Simulation summary

Crystal & Symmetry & Method & Result & observed \\
\hline
ScAl3O6 & Cm & r²SCAN & computed least direct gap 5.00 eV & - \\
Ca2PtO4 & P-62m, hexagonal & HSE06 & computed least direct gap 2.96 eV & - \\
TiTeSe2O8 & Ibca, orthorhombic & r2SCAN+rVV10 & computed least direct gap 2.92 eV & - \\
Zn4SeS3 & I-42m, tetragonal & HSE06 & computed least direct gap 3.09 eV; computed band gap with spin-orbit coupling 3.03 eV & - \\
CoV2O6 & Pbcn & r2SCAN+U & computed least direct gap 1.96 eV & - \\
Ag2ZnGeSe4 & I-4, tetragonal & HSE06 & computed least direct gap 1.25 eV & - \\
Rb3Mo2N5 & R-3c, rhombohedral & HSE06 & computed least direct gap 2.18 eV; density 3.94 g/cm³ & - \\
Tl2Mo4O13 & P31c, trigonal & r2SCAN+U & computed least direct gap 2.12 eV & - \\
MgMoO4 & P-1 & r2SCAN+U & computed least direct gap 4.58 eV & MgMoO4 (C2/m): optical gap 4.97 eV (the energy at which the edge's Urbach tails converge, from 100 to 500 K, by optical absorption, on a single crystal) \\
InV7O18 & C2, monoclinic & r2SCAN+U & computed least direct gap 1.30 eV; computed band gap with spin-orbit coupling 1.22 eV & - \\
Al2SbAs & P-4m2, tetragonal & HSE06 & computed least direct gap 1.33 eV & - \\
sulfur & P3221, trigonal & HSE06 & computed least direct gap 3.00 eV & - \\